Simulation summary

A 2D form of GeBiInTe$_4$ (biaxial in-plane strain ε = -0.5%) was studied in PBE, where its electron effective mass equals 0.24 mₑ. Within WC, Ir4SiGe (space group P-6m2) is found to have a DOS within ~0.2 eV of E$_F$ of 0.485 states/eV per atom. Within r2SCAN, RbAgCrO$_3$ (rubidium silver chromium oxide) (space group #62) is found to have a largest local spin magnetic moment μ$_{spin}$ of 1.990 Bohr magnetons. Pt4Pd2GeSi2 (space group Immm) was studied in MS2, where its DOS within ~0.2 eV of E$_F$ equals 0.279 states/eV per atom. Within MS2, a 2D form of WS$_2$ (tungsten disulfide) is found to have an IP of 5.84 eV. Within PBE, CoO (cobalt(II) oxide) (space group #119) (+3.6% [110]/[001] shear strain) is found to have a largest local spin magnetic moment μ$_{spin}$ of 2.138 Bohr magnetons, a strain energy of 2.176 meV per atom and a shear stress τ of 1.723 GPa. In the lab, unstrained CoO (NaCl type) shows an ordered moment of 3.8 μB (for Co, low temperature, type 2 structure, moment 11.5 deg from [001], neutron diffraction). Within AM05, alpha-rhombohedral boron ([1$\bar{1}$00] axis strained uniaxially by +1.5%) (remark: without LO-TO splitting) is found to have an ω$_{max}$(Γ) of 1178 cm-1. ZnSiCl$_6$ (space group #148) was studied in HSE06, where its calculated E$_{gap}$ equals 3.70 eV. Within PBEsol, B$_4$AsN$_3$ (space group #215) is found to have a V/N of 7.7 Å³ per atom. LaNi2P2 (space group I4/mmm) was studied in PET-MAD-S 1.6 (machine-learned potential) (remark: doubtful: it relaxed to a cell whose proportions differ from the given one's by over 8%), where its V/N equals 15.8 Å³ per atom. In the lab, it shows a volume of 15.47 Å³/atom (diffraction). Nb2RuIrO8 (space group Cmmm) was studied in LAK, where its total magnetic moment per atom equals 0.11 μ_B/atom. Within SevenNet-l3i5 (machine-learned potential), ordered SnTe$_{0.5}$S$_{0.5}$ (space group #123) is found to have an elastic constant C$_{44}$ of 11.77 GPa, a Poisson's ratio (Voigt–Reuss–Hill average) of 0.307, a longitudinal wave speed c$_L$ in a polycrystal of 3.608 km/s, a polycrystalline transverse sound velocity of 1.903 km/s and a Θ$_D$ (elastic) of 206.6 K. ordered Mg$_{0.4}$Cd$_{0.2}$Zn$_{0.4}$O (space group #160) ([0001] axis strained uniaxially by +3%) was studied in mBJ, where its electron effective mass equals 0.54 mₑ. Within PET-OMAD-S (machine-learned potential), MgScSe$_2$I (space group #119) (+1.5% [001]/[100] shear strain) is found to have a strain energy of 0.276 meV per atom and a shear stress τ of 0.200 GPa. Within PET-OMAD-S (machine-learned potential), ordered GaP$_{0.5}$Sb$_{0.5}$ (space group #115) (under biaxial strain of +1% in the (001) plane) (remark: without LO-TO splitting) is found to have an ω$_{max}$(Γ) of 315 cm-1. Within PBE, Zr$_3$Co$_8$Al intermetallic (space group #160) is found to have a cell length a of 4.833 Å, a lattice constant c of 23.73 Å, a density of 8.014 g cm⁻³, an average nearest-neighbour interatomic distance of 2.522 Å, a minimum first-shell coordination distance d$_{min}$ of Co of 2.387 Å and a distance from Co to its farthest first-shell neighbor of 2.880 Å. RuNbN$_2$ (ruthenium niobium nitride) (space group #166) (in the unit cell of CrNbN$_2$) was studied in LDA (VWN), where its calculated E$_{gap}$ equals 0.00 eV. CaZnO$_2$ (calcium zinc oxide) (space group #156) (under biaxial strain of -3% in the (11$\bar{2}$0) plane) was studied in LDA, where its cell length a equals 3.422 Å, its lattice constant c equals 5.214 Å, its density equals 4.172 g cm⁻³, its average nearest-neighbour interatomic distance equals 1.989 Å, its minimum first-shell coordination distance d$_{min}$ of Zn equals 1.909 Å and its distance from Zn to its farthest first-shell neighbor equals 2.071 Å. Within PBE, ZrCuGa2 (space group P4/nmm) is found to have a DOS within ~0.2 eV of E$_F$ of 0.373 states/eV per atom. alpha-cadmium sulfate (space group #31) was studied in PBEsol, where its cell length a equals 6.544 Å, its lattice parameter b equals 4.726 Å, its lattice constant c equals 4.759 Å, its density equals 4.705 g cm⁻³ and its average nearest-neighbour interatomic distance equals 1.611 Å. Experiment gives it a = 6.558, b = 4.698, c = 4.719 Å (diffraction, on the paper's own axes) and a density of 4.691 g/cm³ (293 K). Within PBEsol, Sr2HfPbO6 (space group Fm-3m) (at 3 GPa) is found to have a V/N of 14.1 Å³ per atom. A 2D form of ZrSnSe$_4$ (zirconium tin selenide) was studied in PBE, where its electron work function equals 5.88 eV. ZrWMo$_2$N$_4$ (zirconium tungsten molybdenum nitride) (space group #10) (P = 1.5 GPa) was studied in LDA, where its DOS within ~0.2 eV of E$_F$ equals 0.452 states/eV per atom. Ge3Si (space group P-3m1) (+1.6% uniaxial strain along [0001], other dimensions held) was studied in PBE, where its average nearest-neighbour interatomic distance equals 2.467 Å, its minimum first-shell coordination distance d$_{min}$ of Ge equals 2.456 Å and its distance from Ge to its farthest first-shell neighbor equals 2.523 Å.